| crystal | symmetry | system | method | result | lab value |
|---|---|---|---|---|---|
| trigonal K3LuBi2O8 | P-3m1 | - | PBEsol | average electron effective mass 0.36 m_e | - |
| orthorhombic MnAlF5 | Immm | biaxially strained by +1.6% in the (100) plane | r2SCAN+rVV10 | total magnetic moment per atom 0.71 μB per atom | - |
| orthorhombic WOF3 | Cmcm | biaxially strained by +2.4% in the (100) plane | HSE06 | calculated E_gap 0.00 eV | - |
| tetragonal Ti2ZnGa | I4/mmm | - | HSE06 | elastic stiffness constant C13 102.9 GPa; elastic stiffness constant C33 160.1 GPa; elastic stiffness constant C44 110.1 GPa; νH 0.314; longitudinal wave speed cL in a polycrystal 5.564 km s⁻¹; aggregate shear-wave velocity VS 2.895 km s⁻¹ | - |
| CuAl2-type Ta2Ni | - | biaxially strained by -3% in the (001) plane | r2SCAN+SOC | average volume per atom 14.9 A^3/atom | unstrained Ta2Ni (I4/mcm): volume = 15.69 Å³/atom (diffraction) |
| cubic MnAl | Pm-3m | biaxially strained by +0.8% in the (110) plane | HSE06 | softest optical mode frequency at q = 0 (negative if unstable) 271.1 1/cm | - |
| Sr2CdO3 | P-3m1 | on the lattice of Ca2CdO3 | LAK | calculated E_gap 3.62 eV | - |
| Ga2TeS | P-3m1 | +6.75% shear strain between [1-100] and [0001] | PET-OMat-S+D3(BJ) (machine-learned potential) | softest optical mode frequency at q = 0 (negative if unstable) 11.25 1/cm | - |
| cubic Ag2C | Fm-3m | - | LDA | average DOS within approximately ±0.4 eV of the Fermi level 0.544 states/eV per atom | - |
| BaCoSiO6 | P312 | on the lattice of BaIrSiO6 | HSE12s | total magnetic moment per atom 0.33 μB per atom | - |
| tetragonal ZrNBr | P4/nmm | - | HSE06 | calculated E_gap 3.35 eV | - |
| CaVZnF6 | P312 | - | r2SCAN+D3(BJ) | total magnetic moment per atom 0.33 μB per atom | - |
| L10 NiFe | P4/mmm | +1.5% [100] uniaxial strain | PBEsol | softest optical mode frequency at q = 0 (negative if unstable) 214.4 1/cm | - |
| orthorhombic Mg2Cd2SeTe3 | Amm2 | - | r2SCAN | harmonic mean of the directional hole effective masses 0.361 m_e | - |
| orthorhombic Cd3STe2 | Imm2 | biaxially strained by -2% in the (001) plane | PBEsol | calculated direct band gap 0.435 eV | - |
| D03 Mg3La | - | - | PBEsol | average DOS within approximately ±0.2 eV of the Fermi level 0.521 states/eV per atom; average vF 5.364 10⁵ m/s; directionally averaged bare plasma frequency 4.068 eV; direction-averaged ρλ 16.51 10⁻¹⁶ Ω m² | - |